Calculated properties

Crystal  Symmetry  System  Functional  Remark  Result  expt.
AlBiS  Cmc21  -  PBEsol  -  average DOS within approximately ±0.2 eV of the Fermi level 0.129 states/eV per atom  -
tetragonal ordered Mg0.8Hg0.2Se  I4/mmm, no. 139  -  PET-OMat-S (machine-learned potential)  -  ΔH_f -1.0 eV atom⁻¹  -
C26H16O2  P21/c  at 1 GPa  SCAN0  -  calculated smallest valence-to-conduction band gap at the same k-point 3.251 eV  -
cubic V2MoFe  Fm-3m, no. 225  -  r2SCAN  -  incompressibility 243 GPa  -
BeMnS2  I-42d  -  SevenNet-0 (machine-learned potential)  without LO-TO splitting  highest phonon wavenumber at q = 0 (without LO–TO splitting) 490 cm^-1  -
orthorhombic Mg2TiSiN4  Pmn21, no. 31  +1% biaxial strain in the (001) plane  HSE06  -  unit-cell parameter a 6.428 Å; unit-cell parameter b 5.740 Å; c 4.991 Å; crystallographic density D_x 3.257 g/cm3; ⟨d_NN⟩ 1.844 Å; shortest bond length from Mg to its first coordination sphere 2.041 Å  -
TiCr2  Fd-3m  at 12 GPa  PBEsol  -  mean atomic volume 12 Å³/atom  TiCr2 (P63/mmc) at ambient pressure: volume = 14.05 Å³/atom (diffraction)
monoclinic TiZn2Al5  C2/m, no. 12  -2% biaxial strain in the (010) plane  PBEsol  -  average DOS within approximately ±0.2 eV of the Fermi level 0.354 states/eV per atom; E_strain 7.839 meV per atom; average of the two in-plane principal stresses (tension taken as positive) -4.066 GPa  -
cubic IrBiSe  P213, no. 198  +0.8% uniaxial strain along [111]  GLLB-SC  -  calculated smallest valence-to-conduction band gap at the same k-point 1.248 eV  -
triclinic Mg2CoAs2O8  P-1, no. 2  -  r2SCAN  -  calculated band gap 1.9 eV  -
trigonal ordered Zr0.5Ti0.25Hf0.25S2  P-3m1, no. 164  -  PET-OMat-S (machine-learned potential)  doubtful: it includes the strain energy of another functional's geometry  ΔH_f -1.5 eV atom⁻¹  -
Sr3LaRuZnO8  Amm2  -  HSE06  -  calculated band gap 2.4 eV  -
trigonal InBP2  P3m1, no. 156  -  PBEsol  -  average DOS within approximately ±0.2 eV of the Fermi level 0.170 states/eV per atom  -
tetragonal Rh4AuMg3  I41/amd, no. 141  -  r2SCAN  -  average DOS within approximately ±0.4 eV of the Fermi level 0.807 states/eV per atom; total energy with respect to the P4/mmm-ordered phase -10.42 meV per atom  -
trigonal InGa2Al3As6  P3m1, no. 156  -  PET-OMat-S (machine-learned potential)  -  elastic stiffness constant C44 30.19 GPa; ν_H 0.257; empirically estimated Vickers hardness 5.322 GPa; v_L (polycrystal) 4.937 km/s; aggregate shear-wave velocity V_S 2.825 km/s; elastic-constant Debye temperature T_D 321.4 K  -
rhombohedral Ta3FeCo7Sn  R3m, no. 160  at 3 GPa  PBEsol  -  average DOS within approximately ±0.4 eV of the Fermi level 1.248 states/eV per atom; spin polarisation near the Fermi level -21.32 %; largest atomic spin magnetic moment 1.548 Bohr magnetons  -
trigonal NbSn2S6  P-31m, no. 162  -  r2SCAN+rVV10  -  crystallographic density D_x 4.276 g/cm3; ⟨d_NN⟩ 2.508 Å; unit-cell parameter a 6.346 Å; c 5.820 Å; mean Nb-site bond distance (CN = 6) 2.485 Å  -
hexagonal manganese(II) telluride  P63/mmc, no. 194  -  LDA  not the ground state; doubtful: it relaxed to a cell whose proportions differ from the given one's by over 8%  mean atomic volume 17 Å³/atom  MnTe (Fm-3m): volume = 26.73 Å³/atom (diffraction)
tetragonal La2Rh4CoAs3  P-4m2, no. 115  -  MACE-MPA-0 (machine-learned potential)  -  elastic stiffness constant C44 45.17 GPa; ν_H 0.362; v_L (polycrystal) 4.634 km/s; aggregate shear-wave velocity V_S 2.156 km/s; elastic-constant Debye temperature T_D 274.2 K  -
orthorhombic Fe8Rh3Pd2Ni3  Amm2, no. 38  -  MACE-MPA-0 (machine-learned potential)  without LO-TO splitting  highest phonon wavenumber at q = 0 (without LO–TO splitting) 238 cm^-1  -
tetragonal CoNb6  I4/mmm, no. 139  +0.75% uniaxial strain along [001]  WC  -  average DOS within approximately ±0.2 eV of the Fermi level 1.089 states/eV per atom  -
Sn4TiSSe9  P3m1  -  r2SCAN+rVV10  -  m_h* (harmonic average over directions) 1.069 m_e; G_VRH 20.46 GPa; VRH-averaged elastic modulus E 51.00 GPa; elastic stiffness constant C11 116.8 GPa; elastic stiffness constant C12 30.51 GPa  -
hexagonal YbPd3B2  P6/mmm, no. 191  -  r2SCAN-L  -  mean atomic volume 14 Å³/atom  -
Ni5Co2Sn  I4/mmm  -  r2SCAN  -  unit-cell parameter a 3.587 Å; c 14.47 Å; crystallographic density D_x 9.456 g/cm3; ⟨d_NN⟩ 2.468 Å  -